* MgSc$_{2}$Zr [P4mm]: r2SCAN ρ$_{calc}$ 3.594 g cm⁻³, average nearest-neighbor distance 3.178 Å, cell parameter a 3.229 Å, unit-cell parameter c 9.105 Å, average of the 12 shortest interatomic distances from the Sc site 3.247 Å
* Rb$_{2}$HfCl$_{4}$Br$_{2}$ [I4/mmm]: r2SCAN ρ$_{calc}$ 3.849 g cm⁻³, average nearest-neighbor distance 2.756 Å, cell parameter a 7.320 Å, unit-cell parameter c 10.48 Å, average of the 6 shortest interatomic distances from the Hf site 2.506 Å
* Nb2NiAl8 [P4/mmm]: r2SCAN ρ$_{calc}$ 4.495 g cm⁻³, average nearest-neighbor distance 2.608 Å, cell parameter a 4.017 Å, unit-cell parameter c 10.54 Å, average of the 12 shortest interatomic distances from the Nb site 2.824 Å
* La$_{2}$PdIrIn$_{4}$ [Amm2]: r2SCAN ρ$_{calc}$ 9.114 g cm⁻³, average nearest-neighbor distance 2.844 Å, cell parameter a 7.833 Å, b 4.558 Å, unit-cell parameter c 10.57 Å, average distance between Ir and its 9 nearest neighbours 2.938 Å
* SrLaAg$_{2}$Sn$_{2}$ [P-3m1]: r2SCAN ρ$_{calc}$ 6.768 g cm⁻³, average nearest-neighbor distance 3.008 Å, cell parameter a 4.832 Å, unit-cell parameter c 8.248 Å, average of the 3 shortest interatomic distances from the Sn site 2.791 Å
* SrPdZn2 [R3m]: r2SCAN ρ$_{calc}$ 5.985 g cm⁻³, average nearest-neighbor distance 2.693 Å, cell parameter a 4.407 Å, unit-cell parameter c 16.07 Å, average of the 6 shortest interatomic distances from the Pd site 2.605 Å
* LaNiAgGa [R3m]: r2SCAN ρ$_{calc}$ 7.593 g cm⁻³, average nearest-neighbor distance 2.682 Å, cell parameter a 4.352 Å, unit-cell parameter c 15.01 Å, average of the 10 shortest interatomic distances from the Ag site 2.889 Å
* γ′-Ni$_{4}$N, ε$_{biax}$ = +1.2% in the (001) plane: r2SCAN ρ$_{calc}$ 8.089 g cm⁻³, average nearest-neighbor distance 2.002 Å, shortest Ni–X distance (X in the first shell) 1.830 Å, maximum first-shell bond length around nickel 2.641 Å, strain along the (001) plane normal -0.830 %
* Rb2Ag2TiSe4 [C222]: r2SCAN ρ$_{calc}$ 4.730 g cm⁻³, average nearest-neighbor distance 2.723 Å, cell parameter a 6.200 Å, b 13.80 Å, unit-cell parameter c 6.159 Å, average of the 18 shortest interatomic distances from the Rb site 3.970 Å
* L21 HfPd$_{2}$Sn: r2SCAN ρ$_{calc}$ 12.02 g cm⁻³, average nearest-neighbor distance 2.839 Å, cell parameter a 6.557 Å, average of the 8 shortest interatomic distances from the Hf site 2.839 Å [measured: a = 6.527 Å (cubic MnCu2Al-type full Heusler, 300 K, powder XRD)]
* Be2PbSiP4 [I-4]: r2SCAN ρ$_{calc}$ 4.190 g cm⁻³, average nearest-neighbor distance 2.240 Å, cell parameter a 5.301 Å, unit-cell parameter c 10.64 Å, average of the 4 shortest interatomic distances from the Pb site 2.568 Å
* ScAl$_{4}$As$_{5}$ [I-4]: r2SCAN ρ$_{calc}$ 3.655 g cm⁻³, average nearest-neighbor distance 2.478 Å, cell parameter a 9.103 Å, unit-cell parameter c 5.784 Å, average of the 4 shortest interatomic distances from the Sc site 2.626 Å
* Ba$_{2}$Sc$_{2}$P$_{2}$N [I4/mmm]: PBEsol ρ$_{calc}$ 4.057 g cm⁻³, average nearest-neighbor distance 2.543 Å, cell parameter a 4.289 Å, average of the 4 shortest interatomic distances from the N site 2.144 Å
* InGa$_{2}$Ge [P4/mmm]: r2SCAN ρ$_{calc}$ 6.698 g cm⁻³, average nearest-neighbor distance 3.014 Å, cell parameter a 4.486 Å, unit-cell parameter c 4.027 Å, average of the 14 shortest interatomic distances from the Ge site 3.204 Å
* CuNiSn$_{4}$ [R-3m]: r2SCAN ρ$_{calc}$ 7.852 g cm⁻³, average nearest-neighbor distance 2.713 Å, cell parameter a 4.459 Å, unit-cell parameter c 22.00 Å, average of the 8 shortest interatomic distances from the Cu site 2.761 Å
* In$_{2}$OTe$_{2}$ [I4$_{1}$md]: HSE06 ρ$_{calc}$ 4.177 g cm⁻³, average nearest-neighbor distance 2.331 Å, cell parameter a 7.608 Å, unit-cell parameter c 13.76 Å, average distance between O and its 2 nearest neighbours 1.994 Å